First-principles data

At the TPSS level, Sn2GeSi in Pmm2 (+1.5% biaxial strain in the (001) plane) shows a DOS within ~0.2 eV of E_F of 0.058 states/eV per atom.

At the r²SCAN level, the silver gold antimonide AgAu2Sb in No. 166 (external pressure of 4.5 GPa) shows a volume of 19 A^3/atom.

According to vdW-DF2, the tin tungsten oxide SnWO5 in No. 31 has an average electron effective mass of 0.76 m_e.

According to mBJ, the lanthanum scandium aluminum oxide LaScAl2O6 in No. 44 has a calculated band gap E_g of 4.8 eV.

According to GGA-PBEsol, Li2NbAsO6 in No. 146 (remark: doubtful) has a hole effective mass (harmonic mean over directions) of 2.790 m_e.

According to RPBE, L10 PtMn (+1.5% shear deformation between [100] and [001]) has a net spin moment of 0.0 μB per atom.

At the GW (G₀W₀@PBEsol) level, the aluminum indium gallium sulfide AlInGa2S6 in No. 146 (+1.5% axial strain in the [11-20] direction) shows a calculated minimum direct band gap of 2.094 eV.

At the GGA-PBE level, LiSnNO in No. 29 (remark: doubtful: it includes the strain energy of another functional's geometry) shows a formation energy per atom of -0.9 eV/atom.

At the GGA-PBE level, the magnesium cadmium zinc sulfide MgCd2ZnS4 in No. 47 shows a formation energy per atom of -0.7 eV/atom.

Experimentally, unstrained ZrSiO4 (I41/a) has a = 4.776, c = 10.62 Å (diffraction). Experimentally, unstrained ZrSiO4 (reidite, scheelite type, I41/a) has a density of 5.16 g/cm³. According to GGA-PBE, reidite (ZrSiO4) (+1% (001) biaxial strain) has a cell parameter a of 4.820 Å, a c-axis lattice parameter of 10.52 Å, a ρ_calc of 4.982 g/cm^3, a mean nearest-neighbour distance of 1.757 Å, a shortest bond length from O to its first coordination sphere of 1.673 Å and a distance from oxygen to the furthest atom in its first coordination sphere of 1.673 Å.

At the vdW-DF-C09 level, CdCaH2F2 in No. 65 (remark: doubtful: it includes the strain energy of another functional's geometry) shows a formation energy per atom of -1.7 eV/atom.

As measured, unstrained ZnO (wurtzite, P63mc) has a band gap of 3.35 eV (300 K, direct). According to HSE06@PBE, the zinc oxide ZnO (+2% uniaxial deformation along [11-20], cell otherwise fixed) has a calculated minimum direct band gap of 2.382 eV.

At the MACE-MPA-0 (machine-learned potential) level, Fe7Pd intermetallic in No. 229 shows a formation energy per atom of 0.1 eV/atom.

At the GFN1-xTB (tight binding) level, ordered Si1.5Ge0.5C in No. 156 (external pressure of 10 GPa) shows a volume of 14 A^3/atom.

At the GGA-PBEsol level, the barium hafnium titanium oxide Ba2HfTiO6 in No. 123 (remark: doubtful: the cells may differ in a second way, such as a distortion that only some of them made, so their differences needn't come from the stated change) shows a volume of 14 A^3/atom.

At the LDA level, the tin platinum telluride SnPtTe4 in No. 164 shows a K_0 of 65 GPa.

At the MACE-MPA-0 (machine-learned potential) level, the barium zirconium titanium oxide Ba2ZrTiO6 in No. 99 shows a formation energy per atom of -3.3 eV/atom.

At the GGA-PBEsol level, tetragonal CaTiO3 perovskite (-2.4% (001) biaxial strain) shows an E_strain of 14.05 meV per atom and an average of the two in-plane principal stresses (tension taken as positive) of -8.619 GPa.

According to MACE-MPA-0 (machine-learned potential), Ti2TaCo6Al3 intermetallic in No. 25 has a softest optical mode frequency at q = 0 (negative if unstable) of 73.64 cm-1.

According to PET-OMat-S+D3(BJ) (machine-learned potential), ordered In0.75Ga0.25Se in No. 8 (+2.4% axial strain in the [010] direction) has an E_strain of 2.740 meV per atom and a uniaxial stress (tension positive) of 1.288 GPa.

At the LDA level, ordered AlP0.25As0.75 in No. 160 (+1.5% (0001) biaxial strain) shows a volume of 22 A^3/atom.

According to GGA-PBEsol, a 2D sheet of Bi3SbSe2Te4 (biaxial strain ε_∥ = +1.5%) has a mean nearest-neighbour distance of 2.974 Å, a geometric thickness (center to center of the outermost atoms) of 7.231 Å, a shortest bond length from Se to its first coordination sphere of 2.857 Å and a distance from selenium to the furthest atom in its first coordination sphere of 2.885 Å.

At the GGA-PBEsol level, rock salt VH shows a DOS within ~0.2 eV of E_F of 0.775 states/eV per atom and a Fermi velocity averaged over the Fermi surface of 3.104 10⁵ m/s.

At the GGA-PBEsol level, K2NaAsCl6 in No. 225 (external pressure of 1 GPa) shows an average electron effective mass of 0.51 m_e.

According to LDA, GaAlAsSb in No. 156 (-2% (0001) biaxial strain) has a hole effective mass (harmonic mean over directions) of 0.143 m_e, an E_strain of 9.735 meV per atom and an average of the two in-plane principal stresses (tension taken as positive) of -3.214 GPa.

According to AM05, CaMgAsI in No. 25 has a calculated band gap E_g of 1.1 eV.

At the r²SCAN level, natisite-type Li2TiSiO5 (-0.75% (001) biaxial strain) shows a hole effective mass (harmonic mean over directions) of 1.531 m_e, an E_strain of 0.972 meV per atom and an average of the two in-plane principal stresses (tension taken as positive) of -1.799 GPa.

According to GGA-PBE, the titanium cobalt nickel silicide TiCoNiSi6 in No. 156 (external pressure of 5 GPa) has a DOS within ~0.2 eV of E_F of 0.255 states/eV per atom.

At the GGA-PBE level, the niobium titanium oxide NbTi3O8 in No. 10 shows a DOS within ~0.4 eV of E_F of 0.343 states/eV per atom.

Experimentally, BAs (F-43m) has a volume of 13.63 Å³/atom (diffraction). At the r²SCAN level, wurtzite BAs in P63mc shows a volume of 14 A^3/atom.

At the GGA-PBEsol level, RuRh2CoAl4 in P4mm (-2.25% biaxial strain in the (001) plane) shows a strain perpendicular to the (001) plane of 1.808 %.

According to GGA-PBE, Al4ISe2S in Cm has a formation energy per atom of -0.3 eV/atom.